DFT results

The (100) face of tetragonal ordered In0.4Ga0.6Sb [I-4m2, No. 119] (6.7 Å thick film) was studied in PBEsol+D3, where its EA equals 4.42 eV.
Within v2-sregTM, the (101) surface of Mg3IrAu2 [P4/mmm] (15.0 Å film) is found to have an electron work function of 4.06 eV.
tetragonal barium palladium silver antimonide BaPdAgSb2 [P4/nmm, No. 129] was studied in PBEsol, where its near-Fermi-level density of states (DOS, window half-width ≈ 0.4 eV) equals 0.363 states/eV per atom.
Within PBEsol, monoclinic aluminum niobium carbide AlNb2C [Cm, No. 8] (remark: doubtful: it relaxed to a cell whose proportions differ from the given one's by over 8%) is found to have a near-Fermi-level density of states (DOS, window half-width ≈ 0.4 eV) of 0.347 states/eV per atom, a Voigt–Reuss–Hill shear modulus of 119.9 GPa, a polycrystalline Young's modulus (Hill) of 295.7 GPa, an elastic modulus C11 of 336.6 GPa, an elastic modulus C12 of 96.52 GPa and an elastic modulus C13 of 121.3 GPa. Experiment gives AlNb2C (P63/mmc) a shear modulus of 117 GPa (polycrystal, ultrasonic speeds of sound) and a Young's modulus of 286 GPa.
The (100) surface of ZrNb2C2 [Immm] (6.4 Å film) was studied in HSEsol (remark: doubtful: it includes the strain energy of another functional's geometry), where its specific surface energy equals 3.53 J/m².
Within PET-OMat-S (machine-learned potential), triclinic magnesium cadmium mercury selenide MgCdHg2Se4 [P-1, No. 2] (remark: doubtful: it relaxed to a cell whose proportions differ from the given one's by over 8%) is found to have a formation energy of -0.52 eV per atom.
trigonal hafnium palladium phosphide HfPd2P2 [P-3m1, No. 164] was studied in r²SCAN, where its near-Fermi-level density of states (DOS, window half-width ≈ 0.2 eV) equals 0.602 states/eV per atom.
A neutral Sn self-interstitial in trigonal titanium tin platinum sulfide TiSnPt2S8 [P3m1, No. 156] (36 atoms per supercell) was studied in TASK (remark: doubtful: the moment doesn't fit the electron count, so bands are partly filled on this k-mesh), where its net spin magnetic moment per cell equals 1.625 μB and its largest local magnetic moment (spin contribution) equals 0.570 μB.
A film with its surfaces parallel to the (100) planes of YNiSiN (approximately 7 Å thick, indexed in the ordered unit cell, with Cu on the outermost Ni sites) was studied in PBEsol (remark: doubtful), where its magnetic moment equals 0.04 μ_B/atom.
A (110) film of TiRuRhZn (about 8 Å thick) was studied in PBEsol, where its electron work function equals 4.64 eV.
The (010) face of orthorhombic Cd3S2Te [Imm2, No. 44] (19.3 Å thick film) was studied in PBEsol, where its ionization potential equals 5.28 eV.
Au on the Ni site in cubic Cr3Ni intermetallic [Pm-3n, No. 223] (1 in every 8 substituted) was studied in r2SCAN+rVV10, where its near-Fermi-level density of states (DOS, window half-width ≈ 0.4 eV) equals 1.286 states/eV per atom.
Rh on the Ga site in tetragonal Ga2S2Te [I41md, No. 109] (1 in every 16 substituted) was studied in HSE06, where its energy of substitution equals 1.82 eV.
Within PET-MAD-S 1.6 (machine-learned potential), the (100) face of monoclinic calcium magnesium tantalum nitride CaMgTaN3 [P21/m, No. 11] (11.5 Å thick film) is found to have a specific surface energy of 2.14 J/m².
trigonal barium iridium platinum oxide BaIrPtO6 [P312, No. 149] was studied in r²SCAN, where its magnetic moment equals 0.33 μ_B/atom.
Within HSE12s, the (110) face of orthorhombic Nb2CN [Cmc21, No. 36] (4.1 Å thick film) (remark: doubtful: it includes the strain energy of another functional's geometry) is found to have a specific surface energy of 2.61 J/m².
Within PBEsol, Ag on the Cu site in anti-ReO3 copper nitride (1 in every 24 substituted) is found to have an energy of substitution of 0.78 eV.
A two-dimensional crystal of hexagonal SnAsSe3 [P63mc, No. 186] (1L nanosheet) was studied in r2SCAN+D3(BJ), where its cleavage energy equals 0.35 J/m².
Within HSE06, tetragonal silver bismuth chromium oxide AgBiCr2O8 [I-4, No. 82] is found to have a theoretical largest gap near EF of 2.546 eV and a theoretical highest occupied to lowest unoccupied eigenvalue gap of 2.546 eV.
A neutral Ba self-interstitial in hexagonal barium aluminum germanide BaAlGe [P63/mmc, No. 194] (48-atom cell, chemical potentials of the pure elements) was studied in HSE06 (remark: doubtful: it includes the strain energy of another functional's geometry), where its defect formation energy equals 2.00 eV.
InAlS2 [Ima2] was studied in PET-MAD-S 1.6 (machine-learned potential), where its formation energy equals -0.95 eV per atom.
The (110) face of tetragonal strontium copper germanide SrCuGe [I41md, No. 109] (4.6 Å thick film) was studied in r²SCAN, where its specific surface energy equals 0.85 J/m².
Within r²SCAN, the (11-20) face of rhombohedral NiCuAl2 intermetallic [R3m, No. 160] (6.8 Å thick film) is found to have a specific surface energy of 1.43 J/m².
Within r2SCAN-L, inverse Heusler Mn2CoSi (remark: doubtful) is found to have a magnetic moment of 0.75 μ_B/atom.